Formula & Symmetry & System & experiment & Theory & Remark & Result \\
\hline
Al$_{2}$InScN$_{4}$ & P3m1 & external pressure of 4.5 GPa & - & PBE & - & mean electronic relative permittivity 5.814; long-wavelength refractive index (mean over directions) 2.411 \\
pyrite-type RuS2 & Pa-3 & - & volume 14.72 Å³/atom (diffraction) & PET-OMat-S (machine-learned potential) & - & volume 15.0 Å³ per atom \\
Fe$_{3}$LaSi$_{2}$ & P6/mmm & - & - & PBE & not the ground state & density 6.716 g/cm³; mean distance to the nearest neighbour 2.501 Å; lattice constant a 5.328 Å \\
Co$_{6}$HfSi$_{2}$Ge$_{4}$ & P$\bar{6}$m2 & - & - & MACE-MPA-0 (machine-learned potential) & - & bulk modulus 185 GPa \\